First-principles data

compound  symmetry  case  functional  remark  result  lab value
NbCo₂  Fd3̄m, No. 227  -  TM  -  volume 12.3 Å³ per atom  volume 12.95 Å³/atom (diffraction)
SrCaPt₄Sb₄  P4/nmm, No. 129  2/2 SL  MS-PBEl  doubtful: it includes the strain energy of another functional's geometry  energy of formation -0.79 eV per atom  -
TiCo₂Al₂  R3m, No. 160  -  PBEsol+DMFT  -  largest lasting moment of a d shell in the paramagnet 0.378 μB; largest instantaneous moment of a d shell 1.651 μB; mass enhancement of the quasiparticles 1.574  -
Y₂Co₃Ru₃Ni₄  P6/mmm, No. 191  2/2 SL  GGA-PBEsol  -  net moment 0.40 μB per atom  -
FeCo₂Zn  Fm3̄m, No. 225  -  GGA-PBEsol  -  lattice constant a 5.608 Å; density 9.005 g/cm³; mean distance to the nearest neighbour 2.428 Å; mean distance from Zn to its 8 nearest neighbours 2.428 Å  -
CsScO₂  R3̄m, No. 166  -  OFR2  -  mean electron mass 0.44 electron masses  -
Ni₆CuAu  P2/c, No. 13  2/2 SL  EAM (force field)  -  volume 11.7 Å³ per atom  -
VSe₂  R3m, No. 160  -  v2-sregTM  doubtful: the average over energy may be far from the value at the Fermi level itself, and can even change the other way  density of states within about 0.4 eV of the Fermi level 0.496 states/eV per atom  -
CaTlSCl  -  two-dimensional (2D) nanosheet, parallel bilayer, Tl-on-S stacking  r2SCAN+rVV10  -  lattice constant a 4.037 Å; mean distance to the nearest neighbour 2.805 Å; height between the outermost atoms 12.86 Å; spacing of the two layers' centres 8.053 Å  -
ordered AlSb₀.₅As₀.₅  P4̄2₁m, No. 113  2/2 SL  r2SCAN+D4  -  onset of strong absorption (10 per μm) 2.674 eV; reflectance at 589 nm 31.31 %; refractive index at 589 nm 3.540; extinction coefficient at 589 nm 0.052; refractive index at 193 nm 1.212; extinction coefficient at 193 nm 2.417  -
BaCrNiAs2  I-4m2  -  GGA-PBEsol  -  density of states within about 0.4 eV of the Fermi level 0.592 states/eV per atom; largest spin moment on one atom 2.133 μB  -
CsBaSb  P6₃/mmc, No. 194  -  GGA-PBEsol  doubtful  static permittivity 23.3  -
V3Mo3Si2  R-3  2 + 2 superlattice  r2SCAN+SOC  -  density of states within about 0.4 eV of the Fermi level 0.470 states/eV per atom  -
Pb₄Cd₂Se₃S₃  Pmmn, No. 59  2/2 SL  r²SCAN  -  volume 26.0 Å³ per atom  -
FeRuSi₄  Pmma, No. 51  2/2 SL  rMS-RPBEl  -  density of states within about 0.4 eV of the Fermi level 0.331 states/eV per atom  -
In₂Au₄BiSb  Amm2, No. 38  1/1 SL  BEEF-vdW  -  energy of formation -0.10 eV per atom  -